| Compound | Symmetry | Case | measured | Method | Remark | Result |
|---|---|---|---|---|---|---|
| TmNi4Au (110) | F-43m | top layer a half-occupied layer of Ni, then TmNi2Au | - | r2SCAN | - | Δz of surface Ni (positive away from the slab center) -0.18 Å |
| Sr3MgPtO6 | R-3c | (01-12) surface, ending in half a plane of SrMg over O | - | r2SCAN | - | surface energy σ 1.56 J m⁻² |
| Na3As | P63/mmc | O on As's site | - | HSE06 | - | (0/+) thermodynamic transition level above the valence band edge 0.74 eV; donor ionization energy (0/+) 0.00 eV |
| BaCu2O2 | I4_1/amd | native oxygen interstitial (O_i) | - | r²SCAN with HSE06 band edges | further charges may be stable | (2-/-) thermodynamic transition level above the valence band edge 2.26 eV; (2-/-) thermodynamic transition level below the conduction band edge 0.32 eV |
| Cs3Al2Sb3 | P2_1/m | chromium at the aluminum position (Cr_Al) | - | r²SCAN+rVV10 with HSE06 band edges | further charges may be stable | (0/+) thermodynamic transition level above the valence band edge 0.43 eV; donor ionization energy (0/+) 0.83 eV; acceptor ionization energy (-/0) 0.73 eV; (-/0) thermodynamic transition level below the conduction band edge 0.53 eV |
| hexagonal La2O3 | P-3m1 | La migration by the vacancy mechanism, charge: 3, path: the easiest that leads in all three directions | - | r²SCAN on a learned potential's paths | - | activation energy for migration in all three dimensions 2.50 eV |
| TiWCu (101) | P4/nmm | top layer WCu, then Ti | - | r2SCAN | - | surface energy σ 2.93 J m⁻² |
| tin sesquioxide (Sn2O3) | R-3 | fluorine at the oxygen position (F_O), growth conditions giving the lowest defect formation energy | - | r²SCAN+rVV10 with HSE06 band edges | further charges may be stable | formation energy for E_F in the middle of the band gap 1.03 eV |
| monoclinic tungsten dioxide (010) | P2_1/c | top layer O, then O and W | - | r²SCAN+U | - | Δz of surface O (positive away from the slab center) 0.26 Å |
| HfNb3O6 | R-3 | vacant oxygen site (Va_O), crystallographic site 18f, atomic coordinates (0.02, 0.2, 0.67) | - | r²SCAN with HSE06 band edges | further charges may be stable | E_ZPL (hole capture, initial charge -1) 1.46 eV; d_FC (hole capture, initial charge state -1) 0.34 eV; mean phonon energy ħω for hole capture at q = -1 68 meV; lower-bound estimate of the Huang–Rhys parameter S for hole trapping in charge state -1 5.0; ΔE_b (classical, nonradiative hole capture, q = -1) 0.91 eV; emission maximum assuming radiative hole capture by a center of charge -1 1.12 eV |
| PuTcB4 (100) | Pbam | top layer B (out of PuTcB2), then B, PuTcB (out of PuTcB2) and B | - | r2SCAN | - | surface energy σ 2.76 J m⁻² |
| AlN | - | B migration by the interstitial mechanism, wurtzite, charge -1, unpaired electrons: 2 | - | r2SCAN | If the spin changes on the way, to 0 unpaired electrons, the barrier in r2SCAN could be as low as 0.70 eV; In HSE06 the form with 0 unpaired electrons is 0.08 eV lower, and its own barrier is 0.64 eV; this method missed its lab check | diffusion barrier in the (0 0 1) plane 1.88 eV |
| Pt3B2 (0001) | R-3c | top layer B, then 3 Pt | - | r2SCAN | - | direction-averaged surface stress (tensile positive) 2.6 N/m |
| ScAlN2 | Pmc21 | Mg on Al's site | - | r²SCAN with HSE06 band edges | - | number of unpaired electrons in the +2 charge state 1; number of unpaired electrons in the +1 charge state 0.00; number of unpaired electrons in the -1 charge state 0.00 |
| rock salt lead selenide | Fm-3m | - | volume 28.45 Å³/atom (120 K, diffraction) | r²SCAN+rVV10 | - | atomic volume 28.9 Å3/atom |
| La3AgSiS7 | P6_3 | vacant lanthanum site (Va_La), growth conditions giving the lowest defect formation energy | - | r²SCAN with HSE06 band edges | further charges may be stable | E_f(q = +3, E_F = E_VBM) 1.15 eV; E_f(q = +1, E_F = E_VBM) 1.71 eV; E_f(q = -1, E_F = E_VBM) 3.58 eV; E_f(q = -2, E_F = E_VBM) 4.50 eV; E_f(q = -3, E_F = E_VBM) 5.79 eV |